Calculations on the (010) surface of Ta2O5 [Pmmn] (13.0 Å film) with PBE0@PBE (remark: doubtful: the cell's symmetry or starting geometry may have kept it from a lower structure) yield a calculated electronic band gap of 3.46 eV. Experimentally, bulk Ta2O5 (Amm2) has a band gap of 4.0 eV (powder, diffuse reflectance). Calculations on a two-dimensional structure of rhombohedral Zn2PI [No. 160] (N = 4 layers) with rev-vdW-DF2 (remark: doubtful: the result may have an error that comes from the set-up or the analysis) yield a calculated electronic band gap of 0.78 eV.